{"compound": "2H-silicon carbide", "system": "+3% biaxial strain in the (0001) plane, other dimensions held", "method": "GW (G₀W₀@PBE)", "computed energy gap [eV]": 3.25, "experiment": "unstrained SiC (2H, P63mc): band gap = 3.3 eV (indirect)"}
{"compound": "alpha-pentatantalum trisilicide", "space_group": "I4/mcm", "system": "-1.6% biaxial strain in the (001) plane", "method": "GGA-PBEsol", "computed energy gap [eV]": 0.00, "experiment": "unstrained Ta5Si3 (I4/mcm): band gap = 0 eV (metallic, no gap)"}
{"compound": "In₂GaAlAs₄", "space_group": "Pm", "system": "+3% biaxial strain in the (100) plane, other dimensions held", "method": "HSE06", "computed energy gap [eV]": 0.39}
{"compound": "Ba₂TiSnO₆", "space_group": "Fm3̄m", "system": "-0.8% biaxial strain in the (001) plane", "method": "PBE0", "computed energy gap [eV]": 5.44}
{"compound": "HfPtS₄", "space_group": "P2/m", "system": "+1.6% biaxial strain in the (100) plane", "method": "rVV10", "computed energy gap [eV]": 0.59}
{"compound": "zinc-blende aluminium phosphide", "method": "HSE06", "computed energy gap [eV]": 2.44, "experiment": "band gap = 2.5 eV"}
{"compound": "Sn₃Ge₅", "space_group": "P3m1", "system": "at 1 GPa", "method": "r²SCAN", "remark": "doubtful: so small a gap may close between the k-points", "computed energy gap [eV]": 0.05}
{"compound": "InGaN2", "space_group": "P3m1", "system": "at 2 GPa", "method": "HSEsol", "computed energy gap [eV]": 1.29, "experiment": "In0.5Ga0.5N (alloy, wurtzite, P63mc): band gap = 1.75 eV (film, 295 K, optical absorption)"}
{"compound": "VHf2S2Se4", "space_group": "C2/m", "method": "GGA-PBEsol", "remark": "doubtful", "computed energy gap [eV]": 0.00}
{"compound": "NaMn₇O₇F", "space_group": "P3m1", "system": "+0.8% uniaxial strain along [0001]", "method": "GGA-PBE", "remark": "not the ground state", "computed energy gap [eV]": 0.00}
{"compound": "baddeleyite-type hafnia", "method": "GW (G₀W₀@PBE)", "computed energy gap [eV]": 5.62, "experiment": "band gap = 5.7 eV (monoclinic)"}
{"compound": "MoTe2", "space_group": "P21/m", "method": "LDA (VWN)", "computed energy gap [eV]": 0.00, "experiment": "MoTe2 (1T', P21/m): optical gap = 0.06 eV (monolayer, mechanically exfoliated, approximate, FTIR absorption)"}
{"compound": "Ca₂Y₂CP₂", "space_group": "P6̄m2", "method": "GGA-PBEsol", "computed energy gap [eV]": 0.00}
{"compound": "WMo4", "space_group": "Fmmm", "system": "+1.8% shear strain between [001] and [010]", "method": "GGA-PBEsol", "computed energy gap [eV]": 0.00}
{"compound": "LiIrIn2", "space_group": "Fm-3m", "method": "LDA", "computed energy gap [eV]": 0.00}
{"compound": "AlB7N8", "space_group": "Cm", "method": "r²SCAN", "computed energy gap [eV]": 4.16}
{"compound": "Pb₂Hg₃SeTe₄", "space_group": "Imm2", "system": "+2.4% shear strain between [001] and [100]", "method": "HSE06", "computed energy gap [eV]": 0.92}
{"compound": "CaSO4", "space_group": "Pmn21", "method": "PW91", "computed energy gap [eV]": 5.74}
{"compound": "Rb2Cd2Cl3I3", "space_group": "P-4m2", "method": "HSE06", "computed energy gap [eV]": 1.33}
{"compound": "Ba₂PbSn₃O₉", "space_group": "P4/mmm", "system": "+3.6% shear strain between [100] and [001]", "method": "r²SCAN", "computed energy gap [eV]": 1.33}
{"compound": "ZrTa₂C₃", "space_group": "P2₁/m", "method": "r²SCAN", "computed energy gap [eV]": 0.00}
{"compound": "TaNb2AsO10", "space_group": "Pm", "system": "-3% uniaxial strain along [010], other dimensions held", "method": "SCAN", "computed energy gap [eV]": 0.81}
{"compound": "SnGeO₄", "space_group": "Cmmm", "method": "HSE06@PBE", "computed energy gap [eV]": 2.76}
{"compound": "Sn₃ZnO₄", "space_group": "P4mm", "method": "HSE06@PBE", "computed energy gap [eV]": 1.56}